DFT results

PBEsol predicts that hexagonal diamond (carbon) has a theoretical density of 3.542 g/cm³, a mean NN distance of 1.535 Å, an a of 2.500 Å, a c-axis lattice parameter of 4.162 Å and a ⟨dNN⟩ (C site, 4-fold coordination) of 1.541 Å. In experiments on C (P63/mmc), a = 2.52, c = 4.12 Å (diffraction). In experiments on C (phase not stated), the density is 2.26 g/cm³ (293 K).
r2SCAN predicts that hexagonal SrSn2 (space group #191) has a theoretical density of 5.431 g/cm³, a mean NN distance of 3.160 Å, an a of 5.019 Å, a c-axis lattice parameter of 4.556 Å and a ⟨dNN⟩ (Sn site, 3-fold coordination) of 2.898 Å.
LDA gives hexagonal Lu2GaBiO6 (space group #187) a theoretical density of 8.848 g/cm³, a mean NN distance of 2.088 Å, an a of 3.644 Å, a c-axis lattice parameter of 11.82 Å and a ⟨dNN⟩ (Bi site, 5-fold coordination) of 2.197 Å.
PBEsol predicts that tetragonal barium metaniobate (BaNb2O6) (space group #123) has a theoretical density of 5.521 g/cm³, a mean NN distance of 2.061 Å, an a of 3.956 Å, a c-axis lattice parameter of 8.055 Å and a ⟨dNN⟩ (Ba site, 12-fold coordination) of 2.782 Å. Measurements on BaNb2O6 (orthorhombic) find a density of 5.44 g/cm³ (298 K).
PBEsol predicts that tetragonal Au4VO4 (space group #121) has a theoretical density of 11.20 g/cm³, a mean NN distance of 1.957 Å, an a of 8.151 Å, a c-axis lattice parameter of 4.028 Å and a ⟨dNN⟩ (Au site, 3-fold coordination) of 2.404 Å.
PBEsol gives TlRbAu2O4 (space group Amm2) a theoretical density of 7.603 g/cm³, a mean NN distance of 2.194 Å, a c-axis lattice parameter of 12.14 Å and a ⟨dNN⟩ (Tl site, 6-fold coordination) of 2.853 Å.
PBE gives rhombohedral Na2AlBZrO6 (space group #160) a theoretical density of 3.076 g/cm³, a mean NN distance of 1.784 Å, an a of 5.552 Å, a c-axis lattice parameter of 16.44 Å and a mean first-shell distance at the Na site of 2.811 Å.
PBE predicts that As2O3 (space group P-3m1) has a theoretical density of 5.518 g/cm³, a mean NN distance of 2.153 Å, an a of 3.552 Å, a c-axis lattice parameter of 5.448 Å and a ⟨dNN⟩ (As site, 7-fold coordination) of 2.274 Å. Measurements on As2O3 (arsenolite, Fd-3m) find a density of 3.86 g/cm³ (298 K).
PBE+D3(BJ) predicts that SnSeTe (space group P63mc) has a theoretical density of 6.581 g/cm³, a mean NN distance of 2.927 Å, an a of 3.981 Å, a c-axis lattice parameter of 11.96 Å and a ⟨dNN⟩ (Sn site, 6-fold coordination) of 2.950 Å.
PBE+D3(BJ) predicts that hexagonal AlB3As4 (space group #187) has a theoretical density of 3.765 g/cm³, a mean NN distance of 2.077 Å, an a of 3.596 Å, a c-axis lattice parameter of 14.14 Å and a ⟨dNN⟩ (As site, 3-fold coordination) of 2.077 Å.
PBEsol predicts that NiSi (space group Pmmn) has a theoretical density of 6.376 g/cm³, a mean NN distance of 2.334 Å, an a of 2.945 Å, a unit-cell edge length b of 3.281 Å, a c-axis lattice parameter of 4.678 Å and a shortest interatomic distance involving Ni of 2.334 Å. In the lab, it shows a = 3.027 Å (powder XRD, on the paper's own axes). In the lab, NiSi (Pnma) shows a density of 5.927 g/cm³ (X-ray).
LDA predicts that LuYO3 (space group P3m1) has a theoretical density of 8.377 g/cm³, a mean NN distance of 2.206 Å, an a of 3.558 Å, a c-axis lattice parameter of 5.638 Å and a ⟨dNN⟩ (Lu site, 7-fold coordination) of 2.289 Å.
PBE predicts that tetragonal Ta3Nb4N7 (space group #139) (19% unlike-species pairs, I4/mmm ordering) has a theoretical density of 11.10 g/cm³, a mean NN distance of 2.192 Å, an a of 3.109 Å and a c-axis lattice parameter of 31.33 Å.
PBEsol predicts that rhombohedral ScTaO2S2 (space group #166) has a theoretical density of 6.165 g/cm³, a mean NN distance of 2.220 Å, an a of 4.409 Å, a c-axis lattice parameter of 15.46 Å and a ⟨dNN⟩ (Sc site, 8-fold coordination) of 2.589 Å.
r2SCAN predicts that monoclinic ordered Sn0.375Si0.625 (space group #6) has a theoretical density of 4.101 g/cm³, a mean NN distance of 2.438 Å, an a of 5.877 Å, a unit-cell edge length b of 4.139 Å, a c-axis lattice parameter of 8.266 Å and a β (conventional cell) of 90.22 degrees.
PBE gives Zr2TiC3 (space group Immm) a theoretical density of 6.087 g/cm³, a mean NN distance of 2.268 Å, an a of 3.247 Å, a unit-cell edge length b of 4.603 Å, a c-axis lattice parameter of 9.723 Å and a ⟨dNN⟩ (Zr site, 6-fold coordination) of 2.313 Å.